Calculated properties

Q: What does PBE give for Tl3CuNb2Se12 in P21/c (remark: it relaxed far from the starting structure)?
A: The formation energy is -0.47 eV/atom.

Task: estimate the PBEsol result for Cd4As2I3 in Pa-3.
Answer: volume 30.2 Å³/atom
Experimentally, it has a volume of 30.46 Å³/atom (diffraction).

Q: What does HSEsol give for Eu2O2(SO4) in C2/c?
A: The lattice constant a is 13.694 Å, the lattice constant b is 4.138 Å, the lattice constant c is 8.015 Å and the cell angle β is 107.37 degrees.

Task: estimate the BLYP result for layered perovskite strontium pyroniobate in Cmc2₁, no. 36.
Answer: formation energy -3.10 eV/atom

Task: estimate the mTASK result for SnSr₂S₃F₂ in Pnma, no. 62 (using the r²SCAN-relaxed structure).
Answer: calculated band gap 3.43 eV
When SnSr2S3F2 (orthorhombic) is measured, the band gap is 3.06 eV.

Q: What does PBE give for Pb₇O₇BBr₃ in C2/c, no. 15 (remark: it relaxed far from the starting structure)?
A: The volume is 23.2 Å³/atom.
In experiments on it, the volume is 21.17 Å³/atom (293 K, diffraction).

Task: estimate the r²SCAN with its own U and V result for orthorhombic FeLuO₃ in Pnma, no. 62 (r2SCAN+U relaxed structure).
Answer: spin moment of Fe 4.00 μB
Experimentally, FeLuO3 (P63cm) has an ordered moment of 2.84 μB (for Fe, 6 K, neutron diffraction).

Task: estimate the AM05 result for InBiBa₂S₅ in Cmc2₁, no. 36.
Answer: lattice constant a 4.152 Å, lattice constant b 18.356 Å and lattice constant c 12.750 Å
As measured, InBiBa2S5 (Cmc21) has a = 4.253, b = 18.252, c = 12.685 Å (293 K, diffraction, on the paper's own axes).